Task: estimate the DFT (r2SCAN) result for Ni4Rh (space group I4/mmm) (+2% equibiaxial strain in (001), other strain components zero).
Answer: magnetic moment per atom 0.81 Bohr magnetons per atom

Q: What does DFT (LDA) give for PtCoNb6 (space group Pm-3)?
A: The magnetic moment per atom is 0.04 Bohr magnetons per atom.

Q: What does DFT (r2SCAN) give for UCu2Si2 (space group P4/nmm) (+2% biaxial strain in the (100) plane)?
A: The magnetic moment per atom is 0.50 Bohr magnetons per atom.
Experiment gives UCu2Si2 (I4/mmm) a net moment of 0.35 μB/atom (at 2 K, by magnetisation measurements, on a single crystal).

Task: estimate the r2SCAN-L result for barium hexafluoroiridate(IV) (space group R-3m).
Answer: magnetic moment per atom 0.12 Bohr magnetons per atom